Calculations on Br1 F6 K1 (R-3) with DFT-PBEsol yield a volume per atom of 15.1 A^3/atom.
With DFT (LDA), we obtain for ordered Ta1.5Nb1.5W (Pmmm) a volume per atom of 16.7 A^3/atom.
Calculations on Ba1 S3 Ta1 (P63/mmc) with SevenNet-l3i5 (machine-learned potential) yield a volume per atom of 24.1 A^3/atom. Experimentally, Ba1 S3 Ta1 (P63/mmc) has a volume of 23.31 Å³/atom (diffraction).
Calculations on Mg6AsP2Br3 (R32) with TPSS yield a volume per atom of 25.3 A^3/atom.
Calculations on pyrite-type NiAs2 (Pa-3) with PW91 yield a volume per atom of 16.3 A^3/atom. As measured, NiAs2 (Pa-3) has a volume of 16.01 Å³/atom (diffraction).
With DFT-PBEsol, we obtain for F7 Si1 Tl3 (P4/mbm) a volume per atom of 16.3 A^3/atom.
With MACE-MPA-0 (machine-learned potential), we obtain for rock-salt GeTe (Fm-3m) a volume per atom of 27.1 A^3/atom. Experimentally, GeTe (Fm-3m) has a volume of 26.81 Å³/atom (diffraction).
With DFT-PBEsol, we obtain for Al1 Ga1 In1 O6 Sc1 (R3) a volume per atom of 10.6 A^3/atom.
With DFT-PBEsol, we obtain for Cl1 O1 P1 Sb2 (P4/nmm) a volume per atom of 20.5 A^3/atom.
Calculations on Co3 Ge1 Mo3 Si2 Sn1 (Pm) with DFT-PBEsol yield a volume per atom of 14.4 A^3/atom.
Calculations on ordered Cd0.8Hg0.2Te0.4Se0.6 (Cm) with PET-OMat-S+D3(BJ) (machine-learned potential) yield a volume per atom of 31.1 A^3/atom.
With DFT-PBEsol, we obtain for Sn3SiGe2N8 (Pm) a volume per atom of 13.9 A^3/atom.